Formula & Space group & Case & Functional & Remark & Result & measured \\
\hline
monoclinic ordered Si0.5Ge0.2Sn0.3 & Cm & Si-site Sb (site 5 of 5), 10% Sb-doped & r2SCAN meta-GGA & - & density of states within about 0.4 eV of the Fermi level 0.168 states/eV per atom & - \\
Sn2Ge2Se3Te & Pm & - & DFT-LDA & - & energy of formation -0.3 eV per atom & - \\
monoclinic ordered BiI0.75Br0.25 & Cm & - & r2SCAN meta-GGA & doubtful: it includes the strain energy of another functional's geometry & energy of formation -0.5 eV per atom & - \\
trigonal InGaNSb(11-20) surface & P3m1 & film thickness 3.9 Å & DFT (PBE) & - & surface energy 0.2 J/m² & - \\
orthorhombic ordered InP0.4Sb0.6(1 0 0) surface & Imm2 & film thickness 4.4 Å & HSE03 & - & ionization potential 5.3 eV & - \\
tetragonal HfTa2C3(0 0 1) surface & I4/mmm & film thickness 6.7 Å & r2SCAN+SOC & doubtful & density of states within about 0.2 eV of the Fermi level 0.235 states/eV per atom & - \\
trigonal ordered In0.5Ga0.5Sb(11-20) surface & P3m1 & film thickness 6.8 Å & DFT (PBE) & - & mean distance to the nearest neighbour 2.729 Å; distance between the film's outermost nuclei 5.181 Å; shortest distance between two atoms 2.661 Å & - \\
trigonal ordered Ga0.5Al0.5P & P3m1 & - & DFT-LDA & doubtful: it includes the strain energy of another functional's geometry & energy of formation -0.5 eV per atom & - \\
stannite CZTS & - & - & r2SCAN meta-GGA & - & lattice constant a 5.403 Å; lattice constant c 10.85 Å & a = 5.434, c = 10.856 Å (single crystal, single-crystal diffraction) \\
W3AlMo2N6 & Cm & - & AM05 & - & density of states within about 0.4 eV of the Fermi level 0.322 states/eV per atom & - \\
trigonal V3CN2(10-10) surface & P-3m1 & film thickness 10.1 Å & DFT (PBE) & - & density of states within about 0.2 eV of the Fermi level 0.757 states/eV per atom & - \\
monoclinic HfZr3NbN5 & Cm & neutral vacancy on the Zr sublattice (site 3 of 3), 30-atom supercell & DFT (PBEsol) & - & mean outward shift of the defect site's first shell of neighbours 0.068 Å; largest shift of a host atom 0.132 Å & - \\
InGaN2 & - & (11-20) film, about 8 Å thick (on the ordered crystal's own axes), with Al for the outermost In & PBE0@PBE & - & ionization potential 6.7 eV & - \\
hexagonal Co2CuAg & P-6m2 & Co-site Au (next to 6 Co and 6 Cu), 6.25% Au-doped & AM05 & - & density of states within about 0.4 eV of the Fermi level 1.099 states/eV per atom; spin polarisation near the Fermi level -69.52 %; net spin moment of the cell 24.05 μB; largest spin moment on one atom 1.686 μB & - \\
orthorhombic WMoGeSi3(0 1 0) surface & Amm2 & film thickness 4.6 Å & vdW-DF-cx & - & theoretical band gap 0.0 eV & - \\
triclinic Hf2CN & P-1 & Hf-site Ti (next to 2 C and 4 N), 1 out of 16 & DFT-LDA & - & density of states within about 0.4 eV of the Fermi level 0.246 states/eV per atom & - \\
β-lithium sulfate & - & - & r2SCAN meta-GGA & - & lattice constant a 8.442 Å; lattice constant b 4.945 Å; lattice constant c 8.213 Å; density 2.236 g/cm³; mean distance to the nearest neighbour 1.604 Å; β of the conventional cell 107.7 ° & a = 8.474 Å (diffraction, on the paper's own axes), density 2.21 g/cm³ (α, monoclinic) \\
beta-germanium nitride & - & - & DFT (PBE) & - & theoretical smallest direct gap 2.056 eV & - \\
YAuSn & - & (10-10) thin film, ≈8 Å thick, Sn → Ge substitution at the outermost Sn sites & HSE06 hybrid DFT & - & work function 4.3 eV & - \\
trigonal Ge2Si3C3Sn2 & P3m1 & - & LAK & - & density of states within about 0.4 eV of the Fermi level 0.060 states/eV per atom & - \\
CoCu & P-3m1 & (10-10) surface, 4.3 Å film & DFT (PBEsol) & - & surface energy 2.2 J/m² & - \\
tetragonal aluminium phosphate & I-4 & Al-site B, 1 out of 5 & BLYP & - & theoretical widest gap near the Fermi level 6.057 eV; theoretical gap between filled and empty levels 6.057 eV & undoped AlPO4 (phase not stated): optical gap 8.1 eV \\
monoclinic ordered Sb2Se1.5S1.5 & P2/m & - & PBE+D3(BJ) & - & mean distance from S to its 3 nearest neighbours 2.745 Å & - \\
trigonal YScAlN3 & P3m1 & N-site C (next to 3 Al and 3 Sc), 1 out of 12 & vdW-DF-cx & doubtful: it includes the strain energy of another functional's geometry & substitution energy 4.2 eV & - \\